DFT results

Crystal  Symmetry  Case  observed  Method  Remark  Result
GeBr4  No. 15  at 8 GPa  GeBr4 (P21/c) at ambient pressure: volume 34.68 Å³/atom (93 K, diffraction)  r2SCAN+D3(BJ)  -  V/N 24.5 Å3/atom
TiFeAl  No. 107  -  -  SevenNet-l3i5 (machine-learned potential)  doubtful: it relaxed to a cell whose proportions differ from the given one's by over 8%  V/N 13.3 Å3/atom
FeAl5  No. 189  spins alternating (10-11) planes  -  r²SCAN  -  total magnetic moment per atom 0.00 μB per atom
CsNa2PSe4  No. 121  -  -  PET-MAD-S 1.6+D3(BJ) (machine-learned potential)  -  minimum optical phonon frequency ω_min at the Γ point (imaginary modes negative) 31.66 1/cm